Simulation summary

NaH2N (P2_1/m) by SG4 -> volume 9.5 Å³ per atom; vs lab value: NaH2N (Fddd): volume = 11.79 Å³/atom (diffraction)
zinc-blende BeS (F-43m) by HISS (remark: doubtful: it includes the strain energy of another functional's geometry) -> energy relative to the wurtzite structure -8.40 meV/atom